{"formula": "Pb3Ge2Si", "sg": "P3m1", "case": "at 1.5 GPa", "xc": "LAK", "volume [Å³/atom]": 32.6}
{"formula": "In3PAs2", "sg": "P3m1", "xc": "LDA", "volume [Å³/atom]": 26.6}
{"formula": "ZrSnO4", "sg": "Cmmm", "xc": "PBE", "lowest optical phonon at the zone centre (negative if imaginary) [cm⁻¹]": 128.5, "mean electronic relative permittivity": 4.738, "long-wavelength refractive index (mean over directions)": 2.177}
{"formula": "NbSi3C4", "sg": "P3m1, trigonal", "xc": "r²SCAN", "density [g/cm³]": 4.142, "mean distance to the nearest neighbour [Å]": 1.926, "lattice constant a [Å]": 3.139, "lattice constant c [Å]": 21.16, "mean distance from the Nb site to its 4 nearest neighbours [Å]": 2.067}
{"formula": "intermetallic NiMn", "sg": "R-3m, rhombohedral", "lab value": "NiMn (P4/mmm): volume 11.89 Å³/atom (diffraction)", "xc": "SevenNet-l3i5 (machine-learned potential)", "volume [Å³/atom]": 10.9}
{"formula": "SnGe7 (tin germanide)", "sg": "P-43m, cubic", "xc": "PET-OMAD-S (machine-learned potential)", "shear modulus (Hill average) [GPa]": 33.74, "Young's modulus (Hill average) [GPa]": 85.03, "elastic constant C11 [GPa]": 91.54, "elastic constant C12 [GPa]": 42.83, "elastic constant C44 [GPa]": 41.97, "Poisson's ratio (Hill average)": 0.260}
{"formula": "PtPdNi2Ge4", "sg": "Pm", "case": "+2.25% biaxial strain in the (001) plane, other dimensions held", "xc": "BLYP", "density of states within about 0.2 eV of the Fermi level [states/eV per atom]": 0.322}
{"formula": "RuIr2NbO8 (ruthenium iridium niobium oxide)", "sg": "Cmm2, orthorhombic", "case": "uniaxial strain ∥ [001]: +0.8%", "xc": "PBE", "longest distance from Ru to its first shell of neighbours [Å]": 2.021, "mean transverse strain [%]": -0.321}
{"formula": "Al2Ga2SiO8", "sg": "C2/m", "case": "+0.8% uniaxial strain along [100]", "xc": "PBEsol", "hole mass (harmonic mean over directions) [m_e]": 3.506, "energy relative to the unstrained cell [meV/atom]": 0.250, "uniaxial stress, positive in tension [GPa]": 1.274}
{"formula": "Sc3Ga2N5 (scandium gallium nitride)", "sg": "R-3m, rhombohedral", "xc": "PBEsol", "energy of formation [eV/atom]": -1.30}
{"formula": "CsNiAlF6", "sg": "Imma", "xc": "PBE+U", "net moment [μB/atom]": 0.00}
{"formula": "WMoS4 (tungsten molybdenum sulfide)", "sg": "P-6m2, hexagonal", "xc": "GFN1-xTB (tight binding)", "remark": "doubtful: it relaxed to a cell whose proportions differ from the given one's by over 8%", "volume [Å³/atom]": 17.3}
{"formula": "ZrPtSe2Te2", "case": "2D slab", "xc": "r²SCAN", "energy of formation [eV/atom]": -0.78}
{"formula": "CdSn3O4", "sg": "P4mm", "xc": "PBE+D3", "hole mass (harmonic mean over directions) [m_e]": 0.940}
{"formula": "ScMo4Cr2O17 (scandium molybdenum chromium oxide)", "sg": "P-3m1, trigonal", "xc": "r²SCAN", "largest spin moment on one atom [μB]": 2.350}
{"formula": "K3MoBr6 (potassium molybdenum bromide)", "sg": "Fm-3m, cubic", "case": "lattice fixed to that of K3MoCl6", "xc": "PBE", "largest spin moment on one atom [μB]": 2.477}
{"formula": "YSeH", "sg": "P-6m2", "case": "+1.5% biaxial strain in the (0001) plane, other dimensions held", "xc": "PBE0@PBE", "calculated smallest direct gap [eV]": 3.458}
{"formula": "β-MnO2", "sg": "P42/mnm", "case": "-2.4% biaxial strain in the (001) plane", "xc": "PBEsol", "strain normal to the (001) plane [%]": 1.842}
{"formula": "Ta4WZr2C7 (tantalum tungsten zirconium carbide)", "sg": "Cm, monoclinic", "xc": "PBE", "volume [Å³/atom]": 11.6}
{"formula": "Rb4HCl3", "sg": "P4/mmm, tetragonal", "case": "-1.5% biaxial strain in (100), no Poisson relaxation", "xc": "PBE0@PBE", "calculated smallest direct gap [eV]": 5.349}
{"formula": "PbCd3Te4 (lead cadmium telluride)", "sg": "R3m, rhombohedral", "xc": "PBEsol", "volume [Å³/atom]": 36.9}
{"formula": "intermetallic MnCo2", "sg": "P-3m1, trigonal", "xc": "PET-OMat-S (machine-learned potential)", "volume [Å³/atom]": 10.2}
{"formula": "TaPtS4 (tantalum platinum sulfide)", "sg": "P2/m, monoclinic", "xc": "rSCAN", "remark": "doubtful: it includes the strain energy of another functional's geometry", "energy of formation [eV/atom]": -0.69}
{"formula": "W2SiN", "sg": "P4/mmm, tetragonal", "case": "lattice fixed to that of Nb2SiN", "xc": "TPSS", "density of states within about 0.2 eV of the Fermi level [states/eV per atom]": 0.903, "mean Fermi velocity [10⁵ m/s]": 3.761}